Calculated properties

Task: estimate the DFT (PBEsol) result for fcc Ca [Fm-3m].
Answer: a-axis lattice constant 5.456 angstrom, theoretical density 1.639 g/cm3 and mean distance to the closest neighbouring atom 3.858 angstrom
Experimentally, it has a = 5.58 Å and a density of 1.54 g/cm³ (fcc, 293 K, macroscopic).

Task: estimate the HSE06 hybrid DFT result for cassiterite (tin dioxide).
Answer: calculated bandgap energy 2.3 eV
Experiment gives it a band gap of 3.6 eV (300 K, optical).

Task: estimate the vdW-DF-cx result for trigonal VMoCl6 [P-31m, no. 162].
Answer: formation energy from the elements -1.3 eV/atom

Q: What does optB86b-vdW give for RhPb2 [I4/mcm]?
A: The density of states within about 0.2 eV of the Fermi energy is 0.546 states/eV per atom.